Calculated properties

* Al₃PtTaTi (space group #186): EAM (force field) (remark: doubtful: it relaxed to a cell whose proportions differ from the given one's by over 8%) volume 17 Å³/atom
* AsGa₆P₂Sb₃ (space group #156), (0001) in-plane biaxial strain of +1%: MS-B86bl volume 26 Å³/atom
* β-GeTe: LDA volume 25 Å³/atom; vs lab value: volume 26.81 Å³/atom (diffraction)
* TiMo (space group Pmmn): r²SCAN elastic Debye temperature 411.2 K
* O₄TaV (space group #26): MACE-MPA-0 (machine-learned potential) (remark: without LO-TO splitting) highest zone-center phonon frequency 738 cm-1
* Ag₄PdZn₄ (space group #139): PBEsol calculated band gap 0.0 eV
* Ti6N6TeS2 (space group P-31m): PBEsol volume 13 Å³/atom
* In₅N₂Sb₃ (space group #44): PET-OMAD-S (machine-learned potential) volume 23 Å³/atom
* Al2S2Se (space group I41md): HSE06 calculated smallest direct gap 3.904 eV
* CaF₆Ni (space group #148): PBEsol+U volume 12 Å³/atom
* Mg₆O₂OsS₆ (space group #139): TM largest spin moment on one atom 1.474 μB
* Ag₅ClTe₂ (space group #12): mTASK hole mass (harmonic mean over directions) 0.557 m_e